{"formula": "β-lithium aluminide", "sg": "Fd-3m, No. 227", "xc": "r2SCAN meta-GGA", "atomic volume [Å3/atom]": 16}
{"formula": "trigonal ordered AlAs0.5Sb0.5", "sg": "P3m1, No. 156", "xc": "DFT (PBEsol)", "remark": "doubtful", "atomic volume [Å3/atom]": 26}
{"formula": "Si3C2Ge", "sg": "P3m1", "xc": "DFT (PBEsol)", "atomic volume [Å3/atom]": 13}
{"formula": "tetragonal Sn2ZnSrO6", "sg": "P4/mmm, No. 123", "xc": "rigid-ion Morse (force field)", "atomic volume [Å3/atom]": 13}
{"formula": "orthorhombic CuY2NaS4", "sg": "Cmcm, No. 63", "case": "+0.75% uniaxial deformation along [001]", "xc": "MACE-MPA-0+D3(BJ) (machine-learned potential)", "atomic volume [Å3/atom]": 21}
{"formula": "rhombohedral AlInO3", "sg": "R-3c, No. 167", "xc": "SevenNet-l3i5 (machine-learned potential)", "atomic volume [Å3/atom]": 10}
{"formula": "η-Zn2Mg", "sg": "P6_3/mmc, No. 194", "xc": "DFT (PBE)", "atomic volume [Å3/atom]": 17, "observed": "volume 16.23 Å³/atom (diffraction)"}
{"formula": "Nb", "sg": "Im-3m", "xc": "DFT (PBE)", "atomic volume [Å3/atom]": 18, "observed": "volume 17.98 Å³/atom (diffraction)"}
{"formula": "trigonal MoNbCN", "sg": "P3m1, No. 156", "case": "-2.4% (0001) biaxial strain", "xc": "DFT (PBE)", "atomic volume [Å3/atom]": 10}
{"formula": "orthorhombic AlGaNP", "sg": "Pmc2_1, No. 26", "xc": "DFT (PBEsol)", "atomic volume [Å3/atom]": 15}
{"formula": "rhombohedral InCdScO4", "sg": "R3m, No. 160", "case": "at a pressure of 5 GPa", "xc": "DFT-LDA", "atomic volume [Å3/atom]": 13}
{"formula": "tetragonal ZrMgLi2O4", "sg": "I-4m2, No. 119", "case": "+0.8% uniaxial deformation along [001]", "xc": "rigid-ion Morse (force field)", "atomic volume [Å3/atom]": 10}
{"formula": "B82 InNi2", "xc": "revPBE", "atomic volume [Å3/atom]": 15, "observed": "volume 13.56 Å³/atom (diffraction)"}
{"formula": "CdZn5S6", "sg": "P3m1", "xc": "PET-OMat-S (machine-learned potential)", "atomic volume [Å3/atom]": 21}
{"formula": "tetragonal ordered Hf0.5Ti0.5Se2", "sg": "P-4m2, No. 115", "case": "at a pressure of 6 GPa", "xc": "DFT (PBEsol)", "atomic volume [Å3/atom]": 21}
{"formula": "tetragonal Ru8Nb4TaTi3", "sg": "P4mm, No. 99", "case": "+1% (100) biaxial strain", "xc": "r2SCAN meta-GGA", "atomic volume [Å3/atom]": 15}